Simulation summary

## monoclinic CdSnS₂ in C2/m, +1.2% equibiaxial strain in (001)
DFT-PBEsol results
volume: 22.0 Å³ per atom

## tetragonal MgHgSn₂P₄ in I4̄
DFT (r2SCAN) results
volume: 25.2 Å³ per atom

## monoclinic Cu₂GaAlO₂Se₂ in C2
DFT (r2SCAN) results
volume: 16.1 Å³ per atom

## orthorhombic Ga₄PAsSb₂ in Pmm2
hybrid DFT (HSE06) results
volume: 25.1 Å³ per atom

## cubic KPN₂ in Fd3̄m
GAM results
volume: 12.9 Å³ per atom

## Hf2TiRh3Ni2B in Amm2
hybrid DFT (HSE06) results
volume: 13.6 Å³ per atom

## tetragonal Cd₄HgSeTe₄ in I4̄, +1.2% axial strain in the [110] direction
r2SCAN0+SOC results
volume: 33.4 Å³ per atom

## hexagonal NbCu₂ in P6/mmm
DFT (r2SCAN) results
volume: 13.5 Å³ per atom

## BaOCl in C2/m
MACE-MPA-0+D3(BJ) (machine-learned potential) results
volume: 24.5 Å³ per atom

## hexagonal Ag₅Si in P6̄2m
SOGGA11 results
volume: 18.1 Å³ per atom

## rhombohedral aluminium nitride in R3m, -1.6% axial strain in the [0001] direction
rSCAN results
volume: 10.3 Å³ per atom
experimental value: unstrained AlN (P63mc): volume = 10.43 Å³/atom (diffraction)

## orthorhombic V₂CuRuNi₂Ga₂ in C222
HISS results
remark: doubtful: it relaxed to a cell whose proportions differ from the given one's by over 8%
volume: 12.4 Å³ per atom